## VSi7C8 in P3m1
r²SCAN results
volume: 10.5 Å³/atom

## tetragonal NiAu7 in #139
PBEsol results
density of states within about 0.4 eV of the Fermi level: 0.491 states/eV per atom
shear modulus (Hill average): 29.89 GPa
Young's modulus (Hill average): 84.95 GPa
elastic constant C11: 250.4 GPa
elastic constant C12: 133.8 GPa
elastic constant C13: 160.6 GPa

## tetragonal Au8In in #139
PET-OMat-S (machine-learned potential) results
energy of formation: -0.07 eV/atom

## 4H-gallium(II) selenide
GAM results
mean electron mass: 0.13 m_e
lab value: GaSe (phase not stated): electron mass = 0.3 m_e (along c, direct-gap conduction band minimum)

## tetragonal LaCoNb2O7Br in #123, -0.75% (001) biaxial strain
r²SCAN results
net moment: 0.25 μB/atom

## orthorhombic CoIrAgCu in #25
r²SCAN results
density of states within about 0.2 eV of the Fermi level: 0.612 states/eV per atom
mean Fermi velocity: 4.561 10⁵ m/s
spin polarisation near the Fermi level: -23.25 %
shear modulus (Hill average): 52.09 GPa
Young's modulus (Hill average): 142.5 GPa
largest spin moment on one atom: 2.100 μB

## monoclinic Zr2Sn3Se10 in #12, uniaxially strained by -0.8% along [010]
r2SCAN+D3(BJ) results
longest distance from Zr to its first shell of neighbours: 2.784 Å
mean transverse strain: 0.197 %

## monoclinic Mg2Pb5S5Se2 in #8, uniaxially strained by -2% along [010]
r²SCAN results
mean electron mass: 0.27 m_e

## tetragonal GdSnO in #129
PBEsol results
net moment: 2.32 μB/atom

## orthorhombic Lu2S3 (lutetium(III) sulfide) in #62, constrained to the Bi2S3 lattice
rev-vdW-DF2 results
hole mass (harmonic mean over directions): 1.575 m_e

## triclinic NaC9H7O7 in #2, uniaxially strained by -0.5% along [001]
PBEsol results
lowest optical phonon at the zone centre (negative if imaginary): 54.58 cm⁻¹
mean electronic relative permittivity: 2.694
long-wavelength refractive index (mean over directions): 1.641

## Zr3S2Se2Te2 in P-3m1, +1% biaxial strain in the (0001) plane
HSEsol results
computed band gap: 0.20 eV

## triclinic C17H10N5O8Te4 in #2
mTASK results
remark: doubtful
hole mass (harmonic mean over directions): 1.445 m_e

## tetragonal Cu2HgSnS4 in #121, uniaxially strained by -3% along [100]
PBEsol results
volume: 20.9 Å³/atom

## hexagonal UReB3 in #194, ε = +2.4% along [11-20], all other strain components zero
HSE06 results
energy relative to the unstrained cell: 11.70 meV/atom
uniaxial stress, positive in tension: 13.41 GPa

## Ti2P in Pnma
r²SCAN results
energy of formation: -1.16 eV/atom

## tetragonal Ta7Mo in #123, +1% (001) biaxial strain
optPBE-vdW results
volume: 18.1 Å³/atom

## orthorhombic Hf3NbCN3 in #38
PBEsol results
remark: doubtful: two programs disagree under PBEsol
bulk modulus: 283 GPa

## hexagonal MnSiN2 (manganese silicon nitride) in #194
r²SCAN results
remark: not the ground state
volume: 10.1 Å³/atom
lab value: MnSiN2 (Pna21): volume = 10.89 Å³/atom (diffraction)

## orthorhombic In2Al2NAs3 in #25, uniaxially strained by +1% along [001]
PBEsol results
density of states within about 0.2 eV of the Fermi level: 0.036 states/eV per atom
energy relative to the unstrained cell: 0.352 meV/atom
uniaxial stress, positive in tension: 0.531 GPa

## orthorhombic MnFePtCo in #44
PBEsol results
bulk modulus: 188 GPa

## orthorhombic La2Cu2O5 in #55, +1.6% (100) biaxial strain
HSE06 results
density of states within about 0.4 eV of the Fermi level: 0.172 states/eV per atom
energy relative to the unstrained cell: 3.060 meV/atom
mean in-plane stress, positive in tension: 2.519 GPa

## rhombohedral Pb2CdSnTe4 in #166
HSE06 results
mean electron mass: 0.13 m_e

## RuAgF6 in R-3, -1.2% uniaxial strain along [0001]
PBEsol0 results
largest spin moment on one atom: 2.253 μB